First-principles data

Calculations on ZrZn2Sr2N4 in R-3m with r2SCAN yield a volume per atom of 13.9 Å³ per atom.
With r²SCAN+U+rVV10, we obtain for MoSCl3 in C2/c a volume per atom of 24.0 Å³ per atom. Experiment gives it a volume of 23.46 Å³/atom (293 K, diffraction).
With r2SCAN, we obtain for MnRe2B2 in Immm a volume per atom of 10.1 Å³ per atom.
With optB86b-vdW, we obtain for PdSe2Br6 in P-1 a volume per atom of 30.3 Å³ per atom.
Calculations on MoCrBa2O6 in P6_3mc with r2SCAN yield a volume per atom of 13.4 Å³ per atom.
Calculations on Be2SiO4 in I-42d with r2SCAN yield a volume per atom of 8.1 Å³ per atom. In the lab, Be2SiO4 (R-3) shows a volume of 8.82 Å³/atom (diffraction).
With r2SCAN, we obtain for TaK2Br6 in I4/mmm a volume per atom of 32.6 Å³ per atom.
Calculations on TiCu3O4 in Pnnm with r2SCAN yield a volume per atom of 11.7 Å³ per atom.